According to PBEsol, Fe2OSe [P4/mmm] (remark: not the ground state) has a calculated band-gap energy of 0.0 eV.
Measurements on LiPd (Pm-3m) find a volume of 13.31 Å³/atom (diffraction). According to PBE, B2 LiPd has a cell volume per atom of 14 Å³/atom.
As measured, unstrained CdS (F-43m) has a volume of 24.81 Å³/atom (diffraction). According to PBE, cubic CdS [F-43m, No. 216] (ε_biax = +0.75% in the (111) plane) has a cell volume per atom of 26 Å³/atom.
At the rigid-ion Morse (force field) level, MgZn5O6 [P-4m2, No. 115] (-1.5% strain applied along the [100] axis) shows a cell volume per atom of 12 Å³/atom.
According to PET-MAD-S 1.6 (machine-learned potential), HfSiO4 [Cmmm, No. 65] (ε_biax = +1.2% in the (001) plane) has a softest optical mode frequency at q = 0 (negative if unstable) of 157.6 cm⁻¹.
According to HSE06, OsO4 [C2/c, No. 15] has a calculated Eg^dir of 4.468 eV.
According to PBE, IrCuAl [Fmmm, No. 69] has a lattice parameter a of 4.930 Å, a lattice parameter b of 7.287 Å, a c of 9.483 Å, a ρ of 11.03 g cm⁻³ and an average nearest-neighbor distance of 2.521 Å.
According to SCAN, TiSnS4 [P3m1, No. 156] (ε_biax = -2% in the (0001) plane) has a calculated band-gap energy of 0.5 eV.